1. HfZr3O8 (Amm2): DFT-PBE calculated band gap 4.1 eV
2. AlPtRhFe (Pmmm, orthorhombic), at 3 GPa: r2SCAN+rVV10 calculated band gap 0.0 eV
3. LiAg2Sn (Pm-3m): PW91 calculated band gap 0.0 eV
4. ordered Ge0.5Si0.5O2 (P321, trigonal): DFT-PBEsol calculated band gap 3.8 eV
5. ordered GaSe0.5S0.5 (R3m, rhombohedral), +3.38% shear strain between [1-100] and [0001]: GW (G0W0 from PBE) calculated band gap 2.1 eV
6. tetragonal BaTiO3 (P4mm), -1.5% biaxial strain in the (001) plane: GW (G0W0 from PBEsol) calculated band gap 3.5 eV; vs lab value: unstrained BaTiO3 (perovskite, P4mm): band gap = 3.3 eV (approximate)
7. Ba2OS (R-3m, rhombohedral), -1% biaxial strain in the (0001) plane: HSE06@PBE calculated band gap 3.0 eV
8. ZnHgTe2 (P-4m2), +1.5% biaxial strain in the (001) plane, other dimensions held: DFT-PBE (remark: doubtful: so small a gap may close between the k-points) calculated band gap 0.1 eV
9. HgPbSb2Te5 (P3m1): rev-vdW-DF2 calculated band gap 0.0 eV
10. Ni4Pd2Pt3Fe3 (Pmm2, orthorhombic): DFT-PBE calculated band gap 0.0 eV
11. AlB2N2P (Cm, monoclinic): GW (G0W0 from PBE) calculated band gap 2.4 eV
12. mitrofanovite Pt3Te4, +0.8% biaxial strain in the (0001) plane: PBE+D3(BJ) calculated band gap 0.0 eV; vs lab value: unstrained Pt3Te4 (trigonal layered mitrofanovite, R-3m): band gap = 0 eV (metallic, no gap)
13. SrSeO4 (F-43m): HSE06@PBE calculated band gap 4.8 eV
14. Zr3Ga2 (P4/mbm), on the lattice of Nb3Ga2: DFT-PBEsol calculated band gap 0.0 eV
15. ordered Cd0.5Zn0.5Te (R3m, rhombohedral): RPBE calculated band gap 0.9 eV
16. aluminium chloride (C2/m, monoclinic): GW (G0W0 from PBE) calculated band gap 7.9 eV
17. magnesium metatitanate (C2/m, monoclinic): WC calculated band gap 3.4 eV; vs lab value: MgTiO3 (R-3): band gap = 3.7 eV (298 K)
18. PtZrS4, 2D form: GFN1-xTB (tight binding) calculated band gap 0.8 eV
19. Li2SrHfGe2 (P-62m): optB88-vdW calculated band gap 0.0 eV
20. tetragonal perovskite PTO: PBE0 calculated band gap 3.6 eV
21. lead tetrafluorostannate (P2_1, monoclinic): HSEsol calculated band gap 4.2 eV; vs lab value: PbSnF4 (fluorite, Fm-3m): band gap = 3.5 eV (quenched to room temperature)
22. CrNbO4 (I-4m2), +1% biaxial strain in the (110) plane, other dimensions held: r2SCAN+rVV10 calculated band gap 0.5 eV; vs lab value: unstrained CrNbO4 (alloy, P42/mnm): band gap = 2.39 eV (UV-vis diffuse reflectance)
23. MgZnSn2O6 (R3): HSE06@PBE calculated band gap 3.8 eV
24. BiAlPd4Y4 (P4/m, tetragonal): LAK calculated band gap 0.0 eV
25. TaScBa2O6 (P4/mmm, tetragonal): r2SCAN0 calculated band gap 3.3 eV; vs lab value: TaScBa2O6 (Fm-3m): band gap = 4.66 eV (powder, diffuse reflectance)
26. ordered K0.8Na0.2Cl (C2/m, monoclinic), +2% biaxial strain in the (001) plane, other dimensions held: HSE06@PBE calculated band gap 6.1 eV
27. HfZrNbN3 (P-3m1), +1.5% biaxial strain in the (0001) plane: DFT-PBEsol calculated band gap 0.0 eV
28. B8N6PAs (Pmm2, orthorhombic), at 1.5 GPa: GFN1-xTB (tight binding) calculated band gap 0.0 eV
29. barium aluminum tantalate (Fm-3m, cubic): r2SCAN+rVV10 calculated band gap 4.1 eV
30. ordered Zr0.5Hf0.5O2 (C2, monoclinic): DFT-r2SCAN calculated band gap 5.2 eV
31. In2GaBN4 (Cm, monoclinic): HSE06@PBE calculated band gap 1.3 eV
32. Ge3S2Se4, 2D form: DFT-HSE06 calculated band gap 0.5 eV